crystal  space group  observed  method  remark  E$_{form}$ [eV per atom]
TiOs$_2$Pb  Fm-3m, cubic  -  DFT (PBEsol)  -  0.21
Cu$_2$FeCl$_4$  I-42m, tetragonal  -  DFT (r2SCAN)  -  -0.78
TaTi5C3  P31m  -  DFT (LDA)  doubtful: it includes the strain energy of another functional's geometry  -0.65
NbAl5  Cm  -  DFT (LDA)  doubtful: it includes the strain energy of another functional's geometry  -0.15
Sc$_3$TiSn$_2$N$_2$  P3m1, trigonal  -  BEEF-vdW  -  -1.18
Ti$_2$Fe  Cmcm, orthorhombic  -  MACE-MPA-0 (machine-learned potential)  -  -0.26
Zn$_5$S$_2$SeTe$_2$  C2/m, monoclinic  -  DFT (r2SCAN)  -  -0.45
Hf3Rh  Fm-3m  -  MS2  -  -0.20
InCu$_2$SiS$_4$  I-42m, tetragonal  -  DFT (r2SCAN)  -  -0.53
Nb$_2$CoSi$_2$  Immm, orthorhombic  -  DFT (r2SCAN)  -  -0.69
RbAlCl$_6$  P1, triclinic  -  DFT (r2SCAN)  -  -1.54
BaCaPt2O6  Amm2  -  DFT (LDA)  doubtful: it includes the strain energy of another functional's geometry  -1.83
AgTlTe  Cmcm, orthorhombic  AgTlTe (Pnma): formation enthalpy -62.8 kJ/mol (298 K, EMF)  DFT (r2SCAN)  -  -0.25
WCu$_2$  I4/mmm, tetragonal  -  BEEF-vdW  -  0.28
TiVMoCu  F-43m, cubic  -  MACE-MPA-0 (machine-learned potential)  -  -0.01
Hf$_2$GeAs$_3$  P-4m2, tetragonal  -  SevenNet-0 (machine-learned potential)  -  -0.72
LaRuIrP$_2$  I-4m2, tetragonal  -  SCAN  -  -1.12
ScZrSnN  P6$_3$mc, hexagonal  -  optB88-vdW  doubtful: it includes the strain energy of another functional's geometry  -1.33
MgPtPdSi  Pmmm, orthorhombic  -  DFT (r2SCAN)  -  -0.63
HfZrCuZn  P4mm, tetragonal  -  DFT (LDA)  doubtful: it includes the strain energy of another functional's geometry  -0.17
ordered Zr$_{0.5}$Ti$_{0.5}$Ir$_3$  P4/mmm, tetragonal  -  DFT (LDA)  doubtful: it includes the strain energy of another functional's geometry  -0.71
TaW$_3$Si$_8$  Pmmm, orthorhombic  -  MS-PBEl  -  -0.29
Sn$_5$Te  C2/m, monoclinic  -  DFT (PBEsol)  -  -0.03
MgCd$_2$P$_2$  P-3m1, trigonal  -  MACE-MPA-0 (machine-learned potential)  -  -0.20
Cu$_2$GaAlTe$_4$  I-4, tetragonal  -  PET-OMAD-S+D3(BJ) (machine-learned potential)  -  -0.16
HfSi$_2$GeO$_8$  Cmm2, orthorhombic  -  SCAN  doubtful: it includes the strain energy of another functional's geometry  -2.79
Na2InGaTe4  I-42m  -  TM  -  -0.51
dicobalt carbide (Co$_2$C)  Pnnm, orthorhombic  formation enthalpy 16.7 kJ/mol (298 K)  MS-B86bl  -  0.21
Co2AgGa2  P-3m1  -  LAK  doubtful: it includes the strain energy of another functional's geometry  0.25
Cu6TaVTe8  P-4m2  -  PET-OMat-S (machine-learned potential)  -  -0.26
HfZr$_2$Se$_3$Te$_3$  P3m1, trigonal  -  HSE06+D3(BJ)  -  -1.28
Pb$_2$MgSSe$_2$  Imm2, orthorhombic  -  DFT (r2SCAN)  -  -0.91